Calculated properties

formula  symmetry  case  functional  remark  result  experiment
GaSc2N3  I4/mmm  keeping the Sc2InN3 lattice  WC  -  calculated E_g 0.45 eV  -
ReMoS2Se2  P3m1  -  PET-OMat-S (machine-learned potential)  doubtful: it includes the strain energy of another functional's geometry  ΔH_f -0.47 eV/atom  -
wurtzite BAs  -  -  GFN1-xTB (tight binding)  -  volume per atom 13.1 A^3/atom  BAs (F-43m): volume = 13.63 Å³/atom (diffraction)
V3NbO8  Cmmm  -  GGA-PBE  -  calculated E_g 0.00 eV  -
SnZrHfO6  P3m1  -  HSE06@PBE  -  calculated lowest direct band-gap energy E_dir 4.510 eV  -
Zn3CdO4  P-43m  -  MACE-MPA-0+D3(BJ) (machine-learned potential)  -  ΔH_f -1.45 eV/atom  -
Nb2MgO6  P2_1/c  -  HSE06@PBE  -  calculated lowest direct band-gap energy E_dir 5.302 eV  Nb2MgO6 (Pbcn): optical gap = 4.2 eV (single crystal, 15 K, optical absorption edge)
Cu2ZnSnSe4  I-42m  at 4 GPa  r²SCAN  -  volume per atom 21.9 A^3/atom  Cu2ZnSnSe4 (I-42m) at ambient pressure: volume = 22.93 Å³/atom (diffraction)
Hg2Pt  P4/mmm  +3% [110] uniaxial strain  r²SCAN  -  mean strain normal to the load axis -1.243 %  -
GeBiSbTe4  I-4m2  -  MACE-MPA-0 (machine-learned potential)  -  lowest zone-center optical phonon frequency (negative if imaginary) -93.26 cm^-1  -
Mo3NbC2N2  Pm  (010)-plane biaxial strain: -1.6%  r²SCAN  -  average DOS within approximately ±0.2 eV of the Fermi level 0.275 states/eV per atom; elastic strain energy 13.75 meV atom⁻¹; mean in-plane stress σ_∥ (positive = tensile) -12.89 GPa  -
NiNa2O2  I4/mmm  -  MACE-MPA-0 (machine-learned potential)  doubtful: it relaxed to a cell whose proportions differ from the given one's by over 8%; without LO-TO splitting  highest phonon wavenumber at q = 0 (without LO–TO splitting) 764 cm^-1  -
HfS3  P2_1/m  -  r2SCAN+rVV10  -  electron effective mass m* 0.65 m_e  -
AlB5N6  P-62m  uniaxial strain ∥ [1-100]: -4.5%, transverse dimensions constant  GFN1-xTB (tight binding)  doubtful  hole effective mass m_h* harmonically averaged over directions 1.031 m_e  -
TaV2WO8  Cmm2  -  GGA-PBE  not the ground state  net spin moment 0.24 Bohr magnetons per atom  -
1T-HfS2  -  -1% [1-100] uniaxial strain  MACE-MPA-0+D3(BJ) (machine-learned potential)  -  elastic strain energy 0.980 meV atom⁻¹; uniaxial stress (tension positive) -1.456 GPa  -